1. CeLu2In3 (P4/mmm): PBEsol+U atomic volume 24.4 Å^3/atom
2. TaMnCoAl (F-43m): DFT (r2SCAN) ΔE_f -0.33 eV per atom
3. CrNb₃TiN₅ (Imm2, no. 44): WC net magnetization 0.22 Bohr magnetons per atom
4. Al₅TaTi₄ (P4/mmm, no. 123): DFT (r2SCAN) ΔE_f -0.42 eV per atom
5. AgGa2PSe2 (I-4m2): HSEsol calculated band-gap energy 1.18 eV
6. Pt₃V₅ (P4̄m2, no. 115): DFT-PBEsol atomic volume 13.7 Å^3/atom
7. Al₂Ta₅Ti (P4̄m2, no. 115): AM05 atomic volume 16.9 Å^3/atom
8. Mg3LuSc2N3O3 (C2/m): DFT (r2SCAN) calculated band-gap energy 1.15 eV
9. VScO₃ (Pnma, no. 62), +1% axial strain along [010] at fixed cross-section: hybrid DFT (HSE06) calculated band-gap energy 2.41 eV
10. LaMoAl4 (Pmma): PBEsol+DMFT calculated band-gap energy 0.00 eV
11. WMoLa₂N₆ (R3, no. 146): hybrid DFT (HSE06) calculated direct gap E_g,dir 2.281 eV, median photon energy hν for optical transitions 4.692 eV
12. Sn₃Ni₂ (P3̄m1, no. 164): DFT (LDA) density of states within about 0.2 eV of the Fermi energy 0.538 states/eV per atom
13. Al₂Ni₂PtCu (Amm2, no. 38): PET-OMat-S (machine-learned potential) ΔE_f -0.52 eV per atom
14. Ag₃Mn (P4/nmm, no. 129): DFT-PBEsol net magnetization 0.83 Bohr magnetons per atom
15. InB₂N₂P (P3m1, no. 156): DFT (r2SCAN) density 4.877 g/cm^3, average nearest-neighbour interatomic distance 1.767 Å, lattice parameter along the a axis 3.116 Å, unit-cell edge length c 15.83 Å, average distance from the In site to its first coordination shell 2.074 Å
16. CrGaB2O6 (R-3): WC (remark: doubtful) direction-averaged hole mass m_h (harmonic mean) 3.913 m₀
17. VSn₂SSe₅ (P3m1, no. 156): rev-vdW-DF2 net magnetization 0.13 Bohr magnetons per atom
18. Rh₅Os₄ (I4/mmm, no. 139): PET-OMat-S (machine-learned potential) bulk modulus K 291 GPa
19. TiS₂ (R3̄m, no. 166), under 2 GPa pressure: BEEF-vdW atomic volume 20.5 Å^3/atom [measured: TiS2 (C2/m) at ambient pressure: volume 39.12 Å³/atom (diffraction)]
20. La₂Si₂O₇ (P2₁, no. 4): SevenNet-0 (machine-learned potential) lowest zone-center optical phonon frequency (negative if imaginary) 36.59 cm^-1
21. L12 Pt₃Co, +1% axial strain in the [001] direction: DFT-PBEsol density 19.01 g/cm^3, average nearest-neighbour interatomic distance 2.698 Å, shortest Co–X distance (X in the first shell) 2.698 Å, largest Co–ligand distance in the first coordination shell 2.716 Å, average Poisson strain -0.343 %
22. NiTi₈ (I4/mmm, no. 139): hybrid DFT (HSE06) (remark: doubtful: it includes the strain energy of another functional's geometry) ΔE_f 0.09 eV per atom
23. 1T-NbS2 (P-3m1), +2.4% uniaxial strain along [1-100]: PBEsol+DMFT largest persistent d-electron local moment in the paramagnet 0.171 μ_B, max. instantaneous d moment 1.675 μ_B, quasiparticle mass enhancement factor m*/m_b 1.120
24. CuCo (Pmma, no. 51), under 20 GPa pressure: DFT-PBEsol atomic volume 10.0 Å^3/atom